* tetragonal ordered Cd₀.₂₅Zn₀.₇₅O [I4̄2m], same cell size and shape as MgZn₃O₄: DFT (PBEsol) theoretical energy band gap 0.23 eV [measured: Cd0.25Zn0.75O (alloy, P63mc): band gap 2.46 eV (film, near-band-edge luminescence)]
* InS [C2/m]: HSE06 hybrid DFT theoretical energy band gap 1.48 eV [measured: InS (orthorhombic, Pnnm): band gap 2.11 eV (single crystal, 10 K, optical absorption)]
* orthorhombic Ag₂Ga₂TeSe₃ [Fmm2]: DFT (PBEsol) theoretical energy band gap 0.00 eV
* rhombohedral CaCO₃ [R3m]: HSE06 hybrid DFT theoretical energy band gap 6.18 eV
* MgCdSn2O6 [R3], -1% biaxial strain in the (0001) plane: r2SCAN meta-GGA theoretical energy band gap 2.28 eV
* Si: HSE06 hybrid DFT theoretical energy band gap 1.21 eV [measured: band gap 1.1 eV (diamond cubic)]
* rhombohedral ordered PbSe₀.₅Te₀.₅ [R3̄m]: DFT (PBEsol) theoretical energy band gap 0.63 eV [measured: PbSe0.5Te0.5 (alloy, Fm-3m): band gap 0.3 eV (300 K, optical gap)]
* Pb2ZrTiO6 [P4mm], -3% biaxial strain in the (100) plane: GLLB-SC theoretical energy band gap 3.82 eV